Ba3Lu4O9 (R3), ε_biax = +1.2% in the (10-10) plane | GGA-PBEsol (remark: without LO-TO splitting) | highest-frequency Γ mode without LO–TO splitting: 656 cm-1
CuKO (I4/mmm) | GGA-PBEsol (remark: without LO-TO splitting) | highest-frequency Γ mode without LO–TO splitting: 606 cm-1
AlBiCa2O6 (R3) | MACE-MPA-0 (machine-learned potential) (remark: without LO-TO splitting) | highest-frequency Γ mode without LO–TO splitting: 580 cm-1
AgBaGeSnZn (Imm2) | GGA-PBEsol (remark: without LO-TO splitting) | highest-frequency Γ mode without LO–TO splitting: 182 cm-1
TaSi5C4Ge2 (P3m1) | SevenNet-0 (machine-learned potential) (remark: without LO-TO splitting) | highest-frequency Γ mode without LO–TO splitting: 804 cm-1
MoV4Zr (F-43m) | PET-OMat-S (machine-learned potential) (remark: without LO-TO splitting) | highest-frequency Γ mode without LO–TO splitting: 333 cm-1
MgO3Si (Ibam), +2.25% shear deformation between [001] and [010] | GGA-PBEsol (remark: without LO-TO splitting) | highest-frequency Γ mode without LO–TO splitting: 1093 cm-1; vs experiment: unstrained MgO3Si (R-3): highest zone-centre phonon 802 cm⁻¹ (powder, 293 K, Raman spectroscopy)
BrFISc (R3m) | BEEF-vdW (remark: without LO-TO splitting) | highest-frequency Γ mode without LO–TO splitting: 310 cm-1
Ti3Ir2Pt (P4/mmm) | GGA-PBEsol (remark: without LO-TO splitting) | highest-frequency Γ mode without LO–TO splitting: 300 cm-1
Pt2CuAl (Pmmm) | HSE (remark: without LO-TO splitting) | highest-frequency Γ mode without LO–TO splitting: 300 cm-1
ScBiS3 (R3c), -1.6% uniaxial strain along [1-100] | HSE (remark: without LO-TO splitting) | highest-frequency Γ mode without LO–TO splitting: 345 cm-1
AlCuSSe (I2_12_12_1) | GGA-PBEsol (remark: without LO-TO splitting) | highest-frequency Γ mode without LO–TO splitting: 411 cm-1
Ag2Br6PbSn (Cm), ε_biax = +1% in the (001) plane | GGA-PBEsol (remark: without LO-TO splitting) | highest-frequency Γ mode without LO–TO splitting: 159 cm-1
AsSc4Se3 (Cmmm), +3% (001) biaxial strain, out-of-plane dimension fixed | GGA-PBEsol (remark: without LO-TO splitting) | highest-frequency Γ mode without LO–TO splitting: 249 cm-1
KNa2Au3BiSb (R3m) | r²SCAN (remark: without LO-TO splitting) | highest-frequency Γ mode without LO–TO splitting: 185 cm-1
Pb4S4SeSn (R-3m), ε_biax = -2% in the (0001) plane | GGA-PBEsol (remark: without LO-TO splitting) | highest-frequency Γ mode without LO–TO splitting: 234 cm-1